Computed values

indium gallium nitride (InGa<sub>5</sub>N<sub>6</sub>) in Cm, +2% biaxial strain in (001), no Poisson relaxation | HSE06@PBE | theoretical E<sub>gap</sub> 2.0 eV
zinc-blende indium monophosphide, ε<sub>biax</sub> = -1.2% in the (110) plane | HSE06 | theoretical E<sub>gap</sub> 1.1 eV; vs lab value: unstrained InP (zincblende, F-43m): band gap = 1.34 eV (300 K)
Na<sub>3</sub>PS<sub>4</sub> (sodium tetrathiophosphate) in P-42<sub>1</sub>c, under 1.5 GPa pressure | PBEsol | theoretical E<sub>gap</sub> 2.0 eV; vs lab value: Na3PS4 (P-421c) at ambient pressure: band gap = 4.05 eV (powder, UV-vis diffuse reflectance)
CdSeO<sub>3</sub> (cadmium selenite) in Pnma, ε<sub>biax</sub> = +2.4% in the (010) plane | HSE06 | theoretical E<sub>gap</sub> 4.7 eV
hafnium titanium oxide (Hf<sub>2</sub>TiO<sub>6</sub>) in Immm | r²SCAN0 | theoretical E<sub>gap</sub> 4.3 eV
TiCo in Pm-3m | PBEsol | theoretical E<sub>gap</sub> 0.0 eV; vs lab value: band gap = 0 eV (a metal, no gap)
ordered CdS$_{0.25}$Se$_{0.25}$Te$_{0.5}$ in P3m1, no. 156, (0001) plane strained biaxially by +1.5% | PBE | theoretical E<sub>gap</sub> 0.2 eV
GeSi<sub>3</sub> in R3m, +4.5% biaxial strain in (0001), no Poisson relaxation | PBE | theoretical E<sub>gap</sub> 0.3 eV
orthorhombic disilver sulfate | HSE06@PBE | theoretical E<sub>gap</sub> 2.9 eV; vs lab value: optical gap = 3.86 eV (at room temperature, by diffuse reflectance, on a polycrystalline sample)
8H-zinc monosulfide in P6<sub>3</sub>mc, +1.5% strain applied along the [0001] axis | HSE06@PBE | theoretical E<sub>gap</sub> 3.1 eV; vs lab value: unstrained ZnS (8H, P63mc): band gap = 3.83 eV
CaCd$_4$Sb$_4$Ti in P2/m, #10, +2.4% [010] uniaxial strain | PBEsol | theoretical E<sub>gap</sub> 0.0 eV
scandium copper selenide (ScCu<sub>3</sub>Se<sub>3</sub>) in R-3, under 10 GPa pressure | HSEsol | theoretical E<sub>gap</sub> 1.5 eV